DFT results

Au3Rb2CsAs2 (R-3m, no. 166) by HSE06 => calculated least direct gap 1.83 eV
ZnSiP2 (P-4m2, no. 115) by HSEsol => calculated least direct gap 1.39 eV, density 3.46 g/cm³, energy above competing phases 49 meV/atom; vs measured: ZnSiP2 (I-42d): smallest direct gap 2.96 eV (300 K, electroreflectance), density 3.39 g/cm³ (X-ray)
Hf3Tl2Se4Br6 (R-3, no. 148) by HSE06 => calculated least direct gap 1.24 eV
ZnCoSe2 (P-4m2) by r2SCAN => calculated least direct gap 1.06 eV
CsICl (I4/mmm) by HSE06 => calculated least direct gap 3.54 eV
WPb2CaO6 (R3, no. 146) by HSE06 => calculated least direct gap 4.00 eV
GaNa3GeO5 (P2_1/c, no. 14) by r2SCANh => calculated least direct gap 4.36 eV, density 3.61 g/cm³, energy above competing phases 6 meV/atom
GeTe2 (I-42d, no. 122) by r2SCAN+rVV10 => calculated least direct gap 1.17 eV
Cu3InSnSe5 (P1) by HSE06 => calculated least direct gap 0.35 eV
Li10Ti3Si2O15 (Cc) by r2SCAN => calculated least direct gap 4.58 eV
Fe2O3 (P-31c) by HSE06 => calculated least direct gap 3.12 eV, density 5.26 g/cm³; vs measured: Fe2O3 (corundum, R-3c): smallest direct gap 2.58 eV (photoelectrochemical spectral response); Fe2O3 (maghemite): density 5 g/cm³ (approximate, natural mineral)
Ba2H2B2O5(OH)2 (C2) by r2SCAN+rVV10 => calculated least direct gap 6.31 eV
CuBiS2 (Cmc2_1, no. 36) by HSE06 => calculated least direct gap 1.62 eV; vs measured: CuBiS2 (Pnma): band gap 1.65 eV
RbAgCdTe2 (I-4m2) by HSEsol => calculated least direct gap 1.71 eV, density 5.92 g/cm³, energy above competing phases -14 meV/atom
TiO2-II (Pbcn) by r2SCANh => calculated least direct gap 3.98 eV, density 4.37 g/cm³, energy above competing phases 9 meV/atom; vs measured: density 4.37 g/cm³ (srilankite); TiO2 (anatase, I41/amd): smallest direct gap 3.98 eV (experiment quoted from earlier work)
LiB3O5 (Amm2) by HSE06 => calculated least direct gap 4.88 eV, density 2.14 g/cm³, energy above competing phases 172 meV/atom; vs measured: LiB3O5 (Pna21): band gap 7.75 eV (298 K, direct), density 2.47 g/cm³ (single crystal)